First-principles data

Crystal & Symmetry & System & Method & Calculated bandgap energy [eV] & measured \\
\hline
KMnAs (potassium manganese arsenide) & P4/nmm & - & HSE06 & 1.87 & - \\
Sr$_3$NiO$_5$ (strontium nickel oxide) & Pnma & - & r2SCAN+U & 0.79 & - \\
Si$_2$CO$_6$ & Cmcm & - & r2SCAN+rVV10 & 6.43 & - \\
Cs$_{10}$CrO$_5$(N$_3$)$_5$F & P1 & - & HSE06 & 1.65 & - \\
Li$_3$NbTe$_4$ (lithium niobium telluride) & P-43m & - & r2SCAN & 1.70 & - \\
Gd$_2$SnO$_5$ (gadolinium tin oxide) & R3m & - & r2SCAN+rVV10 & 3.48 & - \\
TlFeTe2 & C2/c & - & HSE06 & 1.19 & TlFeTe2 (phase not stated): band gap 0.42 eV (electrical conductivity vs temperature) \\
CaMgMo$_2$N$_4$ (calcium magnesium molybdenum nitride) & P-3m1 & - & HSE06 & 0.83 & - \\
BiOsO$_4$ (bismuth osmium oxide) & Pnna & - & r2SCAN & 0.48 & - \\
Y$_2$Mn$_2$O$_5$ (yttrium manganese oxide) & C2/m & - & r2SCAN+U & 2.39 & - \\
WN2 & P-6m2 & - & HSE06 & 1.66 & - \\
Li$_4$NbO$_5$ (lithium niobium oxide) & P-1 & - & HSE06 & 2.07 & - \\
Mn$_3$PdF$_8$ (manganese palladium fluoride) & R-3 & - & HSE06 & 2.73 & - \\
ordered CuIn$_{0.5}$Ga$_{0.5}$S$_2$ & I-4 & - & HSE06 & 1.67 & - \\
YZnAsO & P4/nmm & - & HSE06 & 1.80 & band gap 1.9 eV (optical) \\
Ta$_3$Mo$_3$C (tantalum molybdenum carbide) & P4/nmm & spin-restricted & r2SCAN & 0.00 & - \\